Calculated properties

BeCd3Se4 [I-42m]; PBEsol; volume per atom: 24.7 Å3/atom
Ga2Mg5Ti [C222]; HSE06; mean density of states in a window of roughly ±0.2 eV centred on E_F: 0.369 states/eV per atom; spin polarization P close to the Fermi level: -20.56 %; maximum atom-resolved spin moment: 1.633 Bohr magnetons
Pb5S2Se3 [I4/mmm], (001)-plane biaxial strain: +3%; DSH+SOC; theoretical band gap: 0.34 eV
C3SiTiV [P3m1], pressure: 6 GPa; HSE06; theoretical band gap: 0.00 eV
Au2CdSnTe4 [I-42m]; PBEsol; mean density of states in a window of roughly ±0.2 eV centred on E_F: 0.141 states/eV per atom; modulus of rigidity (Hill average): 14.02 GPa; Young's modulus (Voigt–Reuss–Hill average): 38.48 GPa; elastic modulus C11: 61.47 GPa; elastic modulus C12: 44.97 GPa; elastic modulus C13: 44.85 GPa
AsCaIMg [R-3m], using the CaMgSbI cell parameters; HSE06+D3; theoretical direct gap E_g,dir: 2.729 eV
InOSr3 [Pm-3m], (001) in-plane biaxial strain of +2%, no out-of-plane cell relaxation; SevenNet-l3i5 (machine-learned potential) (remark: without LO-TO splitting); ω_max(Γ): 226 cm^-1
AlAs4BGaIn [Pm], pressure: 1.5 GPa; PBEsol; minimum optical phonon frequency ω_min at the Γ point (imaginary modes negative): 49.08 cm^-1
AgInGeSe4 [I-4], +1% uniaxial strain along [001]; MACE-MPA-0 (machine-learned potential); volume per atom: 27.7 Å3/atom
Pb3CdTe4 [Pmmm], -1% biaxial strain in the (001) plane; PET-OMAD-S (machine-learned potential) (remark: without LO-TO splitting); ω_max(Γ): 115 cm^-1
AlCu2InO4 [P2/m]; HSE06; theoretical band gap: 2.52 eV
CaNPt [P42/mmc]; PET-MAD-S 1.6 (machine-learned potential); E_form: -0.79 eV atom⁻¹
CaO (burnt lime) [P42/mnm]; HSE06; volume per atom: 18.4 Å3/atom; vs measured: CaO (Fm-3m): volume 13.92 Å³/atom (300 K, diffraction)
AlFeGa [Fdd2]; HSE06; directionally averaged hole effective mass (harmonic mean): 0.241 m₀; formation energy referenced to the Fddd phases of FeAl2 and FeGa2: -25.73 meV per atom
HfN2Zn [P3m1], pressure: 5 GPa; QSGW; theoretical band gap: 3.74 eV
Ga2LaMn2 [I4/mmm]; WC (remark: not the ground state); mean density of states in a window of roughly ±0.2 eV centred on E_F: 1.005 states/eV per atom; spin polarization P close to the Fermi level: -15.54 %; maximum atom-resolved spin moment: 3.463 Bohr magnetons
B2CaHfO6 [R-3c], (0001) in-plane biaxial strain of -3.6%, no out-of-plane cell relaxation; r²SCAN; mean NN distance: 1.524 Å; min. B–1NN distance: 1.361 Å; longest center-to-vertex distance in the B coordination polyhedron: 1.361 Å
CdCN2 [R-3m]; r²SCAN (remark: without LO-TO splitting); ω_max(Γ): 2042 cm^-1
AlP (aluminum monophosphide) [P42/mnm], (100)-plane biaxial strain: +1%; r²SCAN; theoretical direct gap E_g,dir: 2.054 eV; vs measured: unstrained AlP (zincblende, F-43m): smallest direct gap 3.62 eV (298 K)
AlPt2SrZn [I-4m2]; rev-vdW-DF2; E_form: -0.83 eV atom⁻¹
BaPO3 [C2/m]; r²SCAN; theoretical band gap: 1.42 eV
Ba3CaN2O [P4/mmm]; SevenNet-0 (machine-learned potential) (remark: doubtful: the cell is unstable against strain in DFT); elastic modulus C44: 19.22 GPa; Poisson's ratio (Voigt–Reuss–Hill average): 0.333; polycrystalline longitudinal sound velocity: 4.196 km s⁻¹; transverse sound velocity v_t of the polycrystalline aggregate: 2.099 km s⁻¹; θ_D from elastic constants: 238.8 K
AgAlS2 (silver thioaluminate) [P3m1], (11-20)-plane biaxial strain: -1.6%; WC; theoretical band gap: 1.66 eV; vs measured: unstrained AgAlS2 (I-42d): band gap 3.13 eV (single crystal, room-temperature gap)
IrRhTi4 [P4/mmm]; HSE06; volume per atom: 15.1 Å3/atom